Simulation summary

K2ClBr (space group R-3m, No. 166), +3% [11-20] uniaxial strain, lateral dimensions fixed / GGA-PBE / strain energy 1.346 meV per atom / uniaxial stress σ (positive in tension) 0.711 GPa
SrBeTiPb2 (space group P4/nmm, No. 129), (001)-plane biaxial strain: +1.5% / GGA-PBEsol / spin polarization near EF -7.44 %
WMoS2Se2 (space group Pm, No. 6), (001)-plane biaxial strain: -1.5% / GFN1-xTB (tight binding) (remark: doubtful: it relaxed to a cell whose proportions differ from the given one's by over 8%; without LO-TO splitting) / highest-frequency Γ mode without LO–TO splitting 404 1/cm
Pb3S2Te (space group Cmmm) / RPBE (remark: doubtful: it includes the strain energy of another functional's geometry) / relative energy E_rel (reference: I4/mmm ordering) 5.749 meV per atom
Hf2NbTiO8 (space group P-42m, No. 111), (001)-plane biaxial strain: -0.75% / GGA-PBEsol (remark: doubtful: the cells may be in different spin or electronic states, so their differences needn't come from the stated change) / volume 10 Å³/atom
InNbS4 (space group R-3m) / LDA / density of states within about 0.2 eV of the Fermi energy 0.485 states/eV per atom / GH 36.58 GPa / Young's modulus E in the Hill approximation 96.69 GPa / elastic stiffness coefficient c11 165.4 GPa / elastic stiffness coefficient c12 54.80 GPa / elastic stiffness coefficient c13 65.20 GPa
Mo2SSe3, two-dimensional crystal, biaxial in-plane strain ε = +1.6% / LDA / effective mass of electrons 0.51 mₑ
1T-SnSe2 / PBE+D3 (remark: doubtful: it includes the strain energy of another functional's geometry) / formation energy per atom -0.4 eV atom⁻¹; vs experiment: formation enthalpy = -120 kJ/mol (298 K, thermochemical tables)